DFT results

Compound & Space group & System & Method & Remark & Result & experiment \\
\hline
BeHgS2 & P-6m2 & - & rVV10 & - & atomic volume 20.3 Å³/atom & - \\
tetragonal LaOBiS2 & - & - & DFT-PBE & - & calculated band-gap energy 0.81 eV & band gap 1.1 eV (layered BiS2-type, ceramic, 300 K, ultraviolet photoemission) \\
NbW3S4Te4 & Pm & - & rev-vdW-DF2 & - & mean density of states in a window of roughly ±0.4 eV centred on E_F 0.357 states/eV per atom & - \\
Ga3Sb3Se4Te5 & Cm & - & PBE+D3(BJ) & - & formation enthalpy -0.22 eV per atom & - \\
2H-GaCuO2 & P6_3/mmc & +2% isotropic strain within the (0001) plane & PBEsol+D4 & - & low-frequency dielectric constant 10.6 & - \\
YPbPS & P4/mmm & - & RPBE & - & elastic constant C44 26.87 GPa & - \\
ordered Mg0.5Zn0.5O & R-3m & - & DFT (LDA) & - & VRH shear modulus G 105.8 GPa; modulus of elasticity (Hill average) 268.1 GPa; relative energy E_rel (reference: Pmn21 structure) -73.96 meV atom⁻¹ & - \\
WSiC2 & Cm & - & DFT (r2SCAN) & - & atomic volume 11.6 Å³/atom & - \\
Re3Fe3Ni2 & Amm2 & on the lattice of Re3Fe3Pt2 & DFT-PBE & - & mean density of states in a window of roughly ±0.2 eV centred on E_F 1.075 states/eV per atom; DOS spin polarization near E_F -3.87 %; max. atomic spin moment m_s 2.320 μ_B & - \\
MoAsBr & R3m & - & DFT-PBE & - & effective mass of electrons 0.46 m_e & - \\
SnGe9Si2 & P3m1 & -2.4% biaxial strain in the (0001) plane & DFT-PBEsol & - & unit-cell parameter a 3.924 angstrom; unit-cell edge length c 20.22 angstrom; crystallographic density D_x 5.103 g cm⁻³; mean nearest-neighbour (NN) spacing 2.428 angstrom; d_min(Ge–first shell) 2.401 angstrom; maximum first-shell bond length around germanium 2.636 angstrom & - \\
AlGaInP3 & Imm2 & - & DFT-PBEsol & doubtful & effective mass of electrons 0.16 m_e & - \\
Ti2CN & R-3m & - & vdW-DF2 & - & mean density of states in a window of roughly ±0.2 eV centred on E_F 0.386 states/eV per atom; ⟨v_F⟩ 5.238 10⁵ m/s & - \\
HfSiO4 & P2 & - & hybrid DFT (HSE06) & - & calculated band-gap energy 6.37 eV & HfSiO4 (amorphous): band gap 6.0 eV \\
WMoS2Se2 & P-6m2 & +1% biaxial strain in the (0001) plane & PET-OMAD-S+D3(BJ) (machine-learned potential) & - & E(ε) − E(0) 3.061 meV atom⁻¹; mean in-plane stress σ_∥ (positive = tensile) 2.713 GPa & - \\
Sn2NiCu2Ag3 & Pm & -0.75% isotropic strain within the (001) plane & DFT-PBE & - & unit-cell parameter a 4.999 angstrom; unit-cell edge length b 4.531 angstrom; unit-cell edge length c 5.886 angstrom; crystallographic density D_x 9.301 g cm⁻³; mean nearest-neighbour (NN) spacing 2.749 angstrom; d_min(Cu–first shell) 2.694 angstrom & - \\
TiSiO4 & Cmmm & +0.5% isotropic strain within the (010) plane & DFT-PBE & - & harmonic average of the effective mass of holes over crystal directions 1.902 m_e; E(ε) − E(0) 1.060 meV atom⁻¹; mean in-plane stress σ_∥ (positive = tensile) 3.550 GPa & - \\
L12 AlNi3 & - & pressure: 4 GPa & EAM (force field) & - & atomic volume 10.8 Å³/atom & - \\
Ti2NbCN2 & P-3m1 & -4.5% biaxial strain in the (0001) plane & MACE-MPA-0 (machine-learned potential) & - & atomic volume 9.6 Å³/atom & - \\
ordered ZnCl1.5Br0.5 & P3m1 & - & PBE+D3(BJ) & - & effective mass of electrons 0.35 m_e & - \\
TiO2 & Fd-3m & +2.4% isotropic strain within the (001) plane & DFT-PBEsol & - & effective mass of electrons 0.96 m_e & unstrained TiO2 (anatase, I41/amd): electron mass 1 m_e (smallest effective mass, slightly oxygen-deficient) \\
NiNaAs3O9 & P-6c2 & - & PBE+U & - & formation enthalpy -1.66 eV per atom & - \\
SnRu2CaO6 & R32 & - & DFT-PBE & - & crystallographic density D_x 6.416 g cm⁻³; mean nearest-neighbour (NN) spacing 2.068 angstrom; unit-cell parameter a 5.605 angstrom; unit-cell edge length c 13.04 angstrom; ⟨d_NN⟩ (Sn site, 3-fold coordination) 2.268 angstrom & - \\
MgCd2ZnTe4 & Cm & - & DFT-PBEsol & - & crystallographic density D_x 5.277 g cm⁻³; mean nearest-neighbour (NN) spacing 2.720 angstrom; unit-cell parameter a 16.70 angstrom; unit-cell edge length b 4.497 angstrom; unit-cell edge length c 7.820 angstrom; angle between the a and c axes of the conventional cell 117.9 ° & - \\
Ni3Co3Fe2 & P-4m2 & - & PET-OMat-S (machine-learned potential) & - & formation enthalpy -0.04 eV per atom & - \\
B3AlN2Sb2 & Pmm2 & - & DFT-PBEsol & - & crystallographic density D_x 5.142 g cm⁻³; mean nearest-neighbour (NN) spacing 1.852 angstrom; unit-cell parameter a 2.769 angstrom; unit-cell edge length b 2.907 angstrom; unit-cell edge length c 13.28 angstrom; ⟨d_NN⟩ (B site, 2-fold coordination) 1.564 angstrom & - \\
Al2ScYN4 & P2/m & -1.5% isotropic strain within the (001) plane & SevenNet-0 (machine-learned potential) & - & atomic volume 10.7 Å³/atom & - \\
TlAsSi2N4 & I-4 & pressure: 4 GPa & PET-OMat-S (machine-learned potential) & - & atomic volume 12.6 Å³/atom & - \\
Ta2ZrN3 & I4/mmm & - & SevenNet-0 (machine-learned potential) & - & formation enthalpy -1.20 eV per atom & - \\
AlBNP & P3m1 & +2% biaxial strain in the (0001) plane, other dimensions held & HSE06@PBE & - & calculated band-gap energy 1.99 eV & - \\
GaAlN2 & P3m1 & +1% uniaxial strain along [11-20] & DFT-PBEsol & - & calculated E_g^dir 2.777 eV & - \\
Cs2SnI6 & Fm-3m & +2% uniaxial strain along [111] & PBE+D3(BJ) & - & calculated E_g^dir 0.286 eV & - \\